[PET-OMat-S (machine-learned potential)] tetragonal Hf₂MoTiN₄ in I4/mmm: average volume per atom = 10.8 Å^3/atom
[PBEsol+D3] zinc-blende AlP in F-43m: average volume per atom = 20.2 Å^3/atom
[PBE] Ti2AlC MAX phase in P63/mmc, +1.5% biaxial strain in the (0001) plane: average volume per atom = 14.3 Å^3/atom
[PBEsol] cubic YGaPb in F-43m: average volume per atom = 26.5 Å^3/atom
[PBEsol] cubic BaF₂: average volume per atom = 19.5 Å^3/atom; vs expt.: volume 19.86 Å³/atom (diffraction)
[GFN1-xTB (tight binding)] tetragonal ordered Ge₀.₂₅Si₀.₇₅ in P-4m2, +1.2% biaxial strain in the (110) plane: average volume per atom = 22.8 Å^3/atom
[LDA] tetragonal Ru₃Ag in P4/mmm: average volume per atom = 13.9 Å^3/atom
[LDA] 4H-Ge, started as P63/mmc: average volume per atom = 22.3 Å^3/atom; vs expt.: Ge (Fd-3m): volume 22.63 Å³/atom (diffraction)
[PBE] rhombohedral KYS₂ in R-3m: average volume per atom = 26.3 Å^3/atom; vs expt.: volume 25.54 Å³/atom (293 K, diffraction)
[PBEsol] Mg3ZnO4 in P4/mmm, -2.4% biaxial strain in the (001) plane: average volume per atom = 9.2 Å^3/atom
[LDA] orthorhombic Ag₃In in Pmm2: average volume per atom = 17.4 Å^3/atom; vs expt.: Ag3In (Pm-3m): volume 17.79 Å³/atom (diffraction)
[PBEsol] wurtzite SiGe in P63mc, +1.2% biaxial strain in the (0001) plane: average volume per atom = 21.6 Å^3/atom
[PBEsol] cubic Li₃Sb: average volume per atom = 17.2 Å^3/atom; vs expt.: volume 17.64 Å³/atom (diffraction)
[PET-MAD-S 1.6 (machine-learned potential)] fcc Pd: average volume per atom = 14.9 Å^3/atom; vs expt.: volume 14.75 Å³/atom (diffraction)
[PET-OMAD-S (machine-learned potential)] tetragonal AgPt in P4/mmm: average volume per atom = 15.7 Å^3/atom
[SevenNet-l3i5 (machine-learned potential)] cubic NiWMoAl in F-43m: average volume per atom = 14.4 Å^3/atom
[PBEsol] zincblende CdSe in F-43m, +0.8% biaxial strain in the (001) plane: average volume per atom = 28.3 Å^3/atom; vs expt.: unstrained CdSe (P63mc): volume 28.05 Å³/atom (diffraction)
[r2SCAN+D3(BJ)] Sn2CuIn in P-6m2: average volume per atom = 22.9 Å^3/atom
[PBEsol] tetragonal MoAs in I4₁md: average volume per atom = 15.9 Å^3/atom
[LDA] tetragonal TiHfCAs in P4/mmm: average volume per atom = 14.7 Å^3/atom
[PBEsol] InGaN2 in P-4m2, -1% biaxial strain in the (110) plane: average volume per atom = 13.2 Å^3/atom
[PBEsol] beta-Sn in I41/amd, at 3 GPa: average volume per atom = 25.6 Å^3/atom; vs expt.: Sn (I41/amd) at ambient pressure: volume 27.05 Å³/atom (diffraction)
[PET-OMAD-S (machine-learned potential)] Na in Im-3m, started as I-43d: average volume per atom = 36.2 Å^3/atom; vs expt.: volume 37.71 Å³/atom (5 K, diffraction)
[MACE-MPA-0 (machine-learned potential)] rhombohedral GaBAsSb in R3m, +2.4% biaxial strain in the (0001) plane: average volume per atom = 21.7 Å^3/atom